First-principles data

According to EAM (force field), Ti2AgCu (space group P4mm) (remark: doubtful: it relaxed to a cell whose proportions differ from the given one's by over 8%; without LO-TO splitting) has a highest phonon wavenumber at q = 0 (without LO–TO splitting) of 264 1/cm.
At the PBEsol level, YInSnMoS8 (space group I-4m2) (lattice parameters set to YInGeMoS8 values) shows a ⟨dNN⟩ of 2.339 angstrom and an average nearest-neighbor distance at the 4-coordinate Sn site of 2.398 angstrom.
Experimentally, FeInO3 (P63/mmc) at ambient pressure has a volume of 11.67 Å³/atom (296 K, diffraction). According to CHGNet 0.3.0 (machine-learned potential), FeInO3 (space group R32) (at a pressure of 4 GPa) has a V/N of 12 Å^3/atom.
At the TPSS level, Hf4C3N (space group Cmmm) (remark: doubtful: it includes the strain energy of another functional's geometry) shows a formation energy per atom of -1.4 eV per atom.
According to MACE-MPA-0 (machine-learned potential), MnFeNi2 (space group Pmm2) (-1.2% strain applied along the [100] axis) has a V/N of 12 Å^3/atom.
At the PBE level, FePd2PtNi4 (space group P4mm) (+0.75% strain applied along the [001] axis) shows a net magnetization of 0.8 μB/atom.
In experiments on Mg0.5Zn0.5O (alloy, P63mc), the band gap is 4.5 eV (film). At the HSE06@PBE level, ordered Mg0.5Zn0.5O (space group R3m) (at a pressure of 6 GPa) shows a theoretical bandgap energy of 3.5 eV.
According to PBEsol+D3+SOC, a freestanding sheet of InSbTe3 (both in-plane lattice constants changed by +1.5%) (remark: doubtful) has an IP of 4.9 eV.
At the PBEsol level, PdNiGe2 (space group Pmn2_1) (-2.4% strain applied along the [010] axis) shows a density of states within about 0.2 eV of the Fermi energy of 0.311 states/eV per atom and a σ (uniaxial, tension positive) of -3.397 GPa.
At the PBEsol level, layered perovskite Sr2MoO4 (space group I4/mmm) (at a pressure of 3 GPa) shows a density of states within about 0.2 eV of the Fermi energy of 0.343 states/eV per atom.
At the r²SCAN level, Zn4Sb2S (space group P4/mmm) shows a density of states within about 0.2 eV of the Fermi energy of 0.301 states/eV per atom.
According to PBEsol, ScIn2N3 (space group Cmc2_1) (+1% strain applied along the [001] axis) has a strain energy of 0.515 meV per atom and a σ (uniaxial, tension positive) of 1.067 GPa.
At the AM05 level, TaAl2 (space group Fm-3m) shows a V/N of 20 Å^3/atom.
In the lab, InAs (P63mc) shows a highest zone-centre phonon of 217.2 cm⁻¹ (nanostructure, 78 K, Raman scattering). According to SevenNet-l3i5 (machine-learned potential), wurtzite InAs (space group P6_3mc) (+2.4% (11-20) biaxial strain, out-of-plane dimension fixed) (remark: without LO-TO splitting) has a highest phonon wavenumber at q = 0 (without LO–TO splitting) of 197 1/cm.
Experimentally, MgF2 (P42/mnm) has a volume of 10.88 Å³/atom (diffraction). According to revPBE, rutile MgF2 (space group P4_2/mnm) has a V/N of 12 Å^3/atom.
At the r²SCAN level, Ca2ZrPbO6 (space group P4/mmm) shows a theoretical minimum direct band gap of 3.271 eV.
According to PBE+U, LiV8GaO16 (space group P-1) has a net magnetization of 0.0 μB/atom.
According to PBEsol+U, a sheet of SnGeRhVTe6 (+1.2% biaxial strain in its plane) (remark: doubtful) has an E_vac − E_CBM of 4.4 eV.
At the SevenNet-0 (machine-learned potential) level, TiIr3O8 (space group Cmmm) (+2% uniaxial strain along [001], other dimensions held) shows a strain energy of 5.534 meV per atom and a σ (uniaxial, tension positive) of 7.946 GPa.
According to PBE+D3(BJ), Sc4Se3Te3 (space group Pm) has a formation energy per atom of -1.4 eV per atom.
According to PBEsol, WCoGe (space group P-62m) has a V/N of 13 Å^3/atom.
At the r²SCAN level, ordered W0.5Mo0.5 (space group R-3m) shows a V/N of 16 Å^3/atom.
In the lab, SrFCl (P4/nmm) shows a volume of 19.74 Å³/atom (diffraction). According to PBE, SrFCl (space group P4/nmm) has a V/N of 20 Å^3/atom.
According to PBE, Ba2TiSnO6 (space group P4/mmm) ((001) in-plane biaxial strain of -0.5%) has an εzz (z normal to the (001) plane) of 0.346 %.
In experiments on unstrained TiS2 (P-3m1), a = 3.41, c = 5.702 Å (298 K, powder X-ray diffraction) and the density is 3.28 g/cm³. At the r²SCAN+rVV10 level, 1T-TiS2 (space group P-3m1) (+2% biaxial strain in the (0001) plane) shows a lattice constant a of 3.480 angstrom, a cell length c of 5.670 angstrom, a mass density of 3.127 g/cm3, a ⟨dNN⟩ of 2.437 angstrom, a shortest S–X distance (X in the first shell) of 2.437 angstrom and a longest S bond length in the first coordination shell of 2.437 angstrom.
As measured, unstrained HfO2 (P21/c) has a highest zone-centre phonon of 773 cm⁻¹ (Raman scattering). At the PBE level, HfO2 (space group Pnma) (lattice parameters set to TiO2 values) (remark: without LO-TO splitting) shows a highest phonon wavenumber at q = 0 (without LO–TO splitting) of 872 1/cm.
At the MACE-MPA-0+D3(BJ) (machine-learned potential) level, Ce2TiO6 (space group P-3m1) shows a modulus of rigidity (Hill average) of 68.96 GPa, a modulus of elasticity (Hill average) of 185.4 GPa, a C11 of 282.1 GPa, a C12 of 149.5 GPa, a C13 of 168.7 GPa and a C33 of 251.8 GPa.
At the PBEsol0 level, Ge2SnC3 (space group P3m1) shows a theoretical minimum direct band gap of 2.341 eV.
According to MACE-MPA-0 (machine-learned potential), a freestanding sheet of GeS (both in-plane lattice constants changed by +2%) has a lowest q = 0 optical phonon frequency ν_opt (minus sign if imaginary) of 81.06 1/cm.
According to PBE, CaMnOS (space group Pmmm) has a mass density of 3.382 g/cm3, a ⟨dNN⟩ of 2.254 angstrom, a lattice constant a of 3.778 angstrom, a cell length b of 3.925 angstrom, a cell length c of 4.736 angstrom and an average nearest-neighbor distance at the 4-coordinate Mn site of 2.165 angstrom.
According to PBE, Ba2TiNbO6 (space group P4/mmm) (on the lattice of Ba2HfNbO6) has a theoretical bandgap energy of 0.0 eV.
According to MACE-MPA-0 (machine-learned potential), In3Te2S (space group P-3m1) (+0.75% biaxial strain in the (0001) plane) has a strain energy of 0.583 meV per atom and a direction-averaged in-plane stress σip (positive for tension) of 0.441 GPa.